| compound | symmetry | theory | remark | result | experiment |
|---|---|---|---|---|---|
| triclinic Zr-Cu compound Zr3Cu5 | #2 | DFT-r2SCAN | - | calculated energy band gap 0.00 eV | - |
| orthorhombic CoBr2 (cobaltous bromide) | #58 | r2SCAN+rVV10 | - | modulus of elasticity in shear 22 GPa; Young's modulus (Y) 58 GPa | - |
| orthorhombic W-Co-Be compound WCoBe(123) surface | #74 | DFT-r2SCAN | - | surface energy per unit area 3.39 J/m^2 | - |
| AcSbS3 | P21/c | r2SCAN+rVV10 | - | heat of formation -1.46 eV per atom | - |
| YMo4N5 | P4/mmm | DFT-r2SCAN | - | V/N 11.8 Å³ per atom | - |
| hexagonal In2O (diindium monoxide) | #180 | DFT-r2SCAN | - | density ρ 5.96 g/cm3; formation energy with respect to competing phases 107 meV atom⁻¹; energy of cohesion 3.47 eV per atom; N(EF) 0.11 per eV per atom | In2O (phase not stated): density = 6.99 g/cm³ |
| monoclinic cesium thallium indium selenide (CsTl3In4Se6) | #12 | HSE06+D3 | - | HSE06 bulk modulus 29 GPa; shear modulus calculated with the HSE06 hybrid functional 14 GPa; elastic modulus E at the HSE06 level 36 GPa; average sound velocity 1.64 km s⁻¹; minimum shear modulus 4.9 GPa | - |
| FeTa3N6 | Amm2 | DFT-r2SCAN | - | density ρ 9.83 g/cm3; formation energy with respect to competing phases 268 meV atom⁻¹; energy of cohesion 6.51 eV per atom | - |
| cubic sodium iron arsenide (NaFe4As12) | #204 | DFT-r2SCAN | - | largest atom-resolved magnetic moment 1.16 μ_B; magnetisation μ0M 0.00 T; magnitude of the spin polarization at the Fermi level 0.00 %; E(lowest non-FM order) − E(FM) -6 meV per magnetic atom | - |
| tetragonal Ru-Ir-Sn compound RuIrSn6 | #98 | DFT-r2SCAN | - | density ρ 9.51 g/cm3; formation energy with respect to competing phases 71 meV atom⁻¹; energy of cohesion 4.24 eV per atom; N(EF) 0.42 per eV per atom | - |
| Zn2SiO4 | Fddd | DFT-r2SCAN | - | V/N 10.6 Å³ per atom | Zn2SiO4 (R-3): volume = 12.46 Å³/atom (diffraction) |
| orthorhombic ZnGe4(NH3)2S9(101) surface | #24 | DFT-r2SCAN | perhaps lowered by a distortion | surface energy per unit area 0.17 J/m^2 | - |